Simulation summary

Within r²SCAN, byströmite (MgSb2O6) is found to have an E_form of -2.0 eV atom⁻¹. In the lab, it shows a formation enthalpy of -1743 kJ/mol (bystromite (tetragonal), powder, 298.15 K, high-temperature oxide melt solution calorimetry).

cubic BaCl2 (Fm-3m, #225) was studied in r²SCAN, where its calculated density equals 3.50 g/cm^3 and its crystal binding energy relative to isolated atoms equals 4.50 eV atom⁻¹. In experiments on BaCl2 (Pnma), the density is 3.9 g/cm³ (298 K) and the cohesive energy is 4.42 eV per atom (heats of formation).

LiTi4V3N8 (R-3m, #166) was studied in r²SCAN, where its total magnetic moment per atom equals 0.0 μB per atom.

ScWP (Pnma, #62) was studied in r²SCAN, where its E_form equals -0.9 eV atom⁻¹.

Within r²SCAN, a (110)-oriented Ag2SeO3 surface (P2_1/c, #14) is found to have a surface energy per unit area of 0.3 J m⁻².

Mn2VGa (Fm-3m, #225) was studied in r²SCAN, where its shear modulus G equals 67 GPa and its Young's modulus equals 165 GPa.

Within r2SCAN+DMFT at 600 K with a fixed double counting, paramagnetic, Mo3Mn (P4/mmm, #123) (double counting: fixed, bands: r2scan, kelvin: 600) is found to have a DMFT bandgap E_g in the PM phase of 0.0 eV, a DMFT long-time local moment along one axis in the paramagnetic state, maximum over sites of 0.91 μ_B and a largest single-axis instantaneous local moment from dynamical mean-field theory of 2.15 μ_B.

MnSb (F-43m, #216) (double counting: fixed, kelvin: 600) was studied in PBEsol+DMFT at 600 K with a fixed double counting, where its relative DMFT spectral weight of the magnetic ions at the poorer gap edge (taken as 0 for no gap or a gap set by a wide band) equals 0.00 %.

SnSi6 (P21/m) was studied in r²SCAN, where its volume per atom equals 22 Å³/atom.

Ca2PdRhF8 (C2/m, #12) was studied in HSE, where its volume per atom equals 15 Å³/atom.

CuMn2Cr2VS8 (Imm2, #44) was studied in HSE, where its computed bandgap energy equals 0.0 eV.

ZnIn2As2Te (Cc) was studied in r²SCAN, where its total magnetic moment per atom equals 0.0 μB per atom.

Y2O3 (R3, #146) was studied in r²SCAN, where its volume per atom equals 18 Å³/atom. Experimentally, Y2O3 (Ia-3) has a volume of 15.07 Å³/atom (298 K, diffraction).

Within r2SCAN+rVV10, Mg2GaPN4 (Pmn2_1, #31) is found to have an E_form of -1.0 eV atom⁻¹.

Within r2SCAN+rVV10, RuSnSi2As5 (Cmce, #64) is found to have a total magnetic moment per atom of 0.0 μB per atom.

Au2TaF3 (C2/c) (no spin) was studied in r²SCAN, where its calculated density equals 10.73 g/cm^3, its crystal binding energy relative to isolated atoms equals 4.95 eV atom⁻¹ and its Fermi-level density of states equals 0.268 per eV per atom.